Simulation summary

Experiment gives BaCu2GeS4 (P31) a volume of 21.65 Å³/atom (diffraction). r2SCAN+rVV10 gives BaCu₂GeS₄ in P3₁21 a volume of 21.1 Å³ per atom.